First-principles data

At the DFT (LDA) level, a (110)-cut slab of Cu (~8 Å thick) shows a work function of 4.82 eV. At the DFT-PBE level, substitutional Bi on the Sn site (Bi_Sn) in GeN4SiSn (Cm, no. 8) (on 1 of 4 sublattice sites) shows a calculated widest gap near the Fermi level of 0.356 eV and a calculated gap between filled and empty levels of 0.000 eV. As measured, bulk Al2O3 (α (sapphire), R-3c) has a band gap of 8.8 eV. At the PW91 level, the (0001) surface of α-Al2O3 (R-3c) (8.8 Å film) shows a calculated smallest direct gap of 4.707 eV. According to DFT-PBE, HgS2Zn (R3m, no. 160) has a volume of 23.7 Å³/atom. At the DFT-PBEsol level, a (010)-oriented surface of B2CoFe (Pmc21, no. 26) (film 7.8 angstroms in thickness) shows a density of states within about 0.2 eV of the Fermi level of 0.766 states/eV per atom, a spin polarisation near the Fermi level of -38.70 % and a largest spin moment on one atom of 2.064 μB. At the r2SCAN+D3(BJ) level, a (110)-oriented surface of NaCl-type AsLa (film 10.9 angstroms in thickness) shows a work function of 3.35 eV. According to DFT (LDA), a (11-20)-oriented surface of Cd2SSe (R-3m, no. 166) (film 4.0 angstroms in thickness) has an electron affinity of 4.61 eV. As measured, bulk O2Si (P42/mnm) has an optical gap of 8.75 eV (single crystal, 290 K, optical absorption threshold). At the HSE06+D3(BJ) level, a (0001)-oriented surface of α-quartz O2Si (film 12.7 angstroms in thickness) shows a calculated smallest direct gap of 5.608 eV. According to PBE+D3(BJ), a neutral Te-site vacancy (V_Te) (site 2 of 6) in Bi3SbTe6 (Cm, no. 8) (30-atom supercell, elemental reference states) has a defect formation energy of 1.95 eV. At the rev-vdW-DF2 level, a sheet of rucklidgeite (PbBi2Te4) (R-3m) (2 layers) shows a mean distance to the nearest neighbour of 3.147 Å, a height between the outermost atoms of 25.48 Å and a mean spacing of the layers of 14.11 Å. At the HSE06@PBE level, GeO4Sn (C2, no. 5) shows a calculated band gap of 4.15 eV. According to HSE06@PBE, a two-dimensional (2D) nanosheet of claudetite (As2O3) (2 monolayers) has an ionization energy of 6.86 eV.